Computed values

| Compound | Space group | Functional | Remark | Formation energy [eV atom⁻¹] | experiment |
|---|---|---|---|---|---|
| Hg3SSe2 | C2/c, no. 15 | BEEF-vdW | - | -0.07 | - |
| BiCs2LaTe4 | P2/m, no. 10 | r²SCAN+D4 | - | -1.23 | - |
| MgPb2Se4Sn | P2/m, no. 10 | MACE-MPA-0 (machine-learned potential) | - | -0.67 | - |
| Sc6TeSe12 | R-3 | SOGGA | - | -1.20 | - |
| Ca3MgN | Pm-3m, no. 221 | r²SCAN | - | -0.50 | - |
| MoTa | Imma, no. 74 | PBEsol | - | -0.18 | - |
| CaPPd2Sb | I4mm, no. 107 | r²SCAN | - | -0.79 | - |
| AsAuTe4 | C2/m, no. 12 | PET-OMat-S (machine-learned potential) | - | -0.03 | - |
| ordered HgS0.5Se0.5 | P-4m2, no. 115 | r²SCAN | - | -0.24 | - |
| CuIrTa | Imm2, no. 44 | optB86b-vdW | doubtful: it includes the strain energy of another functional's geometry | -0.35 | - |
| TiVCSi | Pmm2 | PBEsol | - | -0.32 | - |
| C4MoVW2 | R3m, no. 160 | WC | doubtful: it includes the strain energy of another functional's geometry | -0.04 | - |
| AlCuNi2 | I4/mmm, no. 139 | MS-B86bl | - | -0.41 | AlCuNi2 (alloy, Pm-3m): formation enthalpy -155.6 kJ/mol (high-temperature direct reaction calorimetry) |
| AsPdY | F-43m, no. 216 | PBEsol | - | -1.11 | - |
| L12 PdPt3 | - | HSE06 | - | -0.04 | - |
| BeGeNa2Se4 | I-4, no. 82 | PET-MAD-S 1.6 (machine-learned potential) | - | -0.91 | - |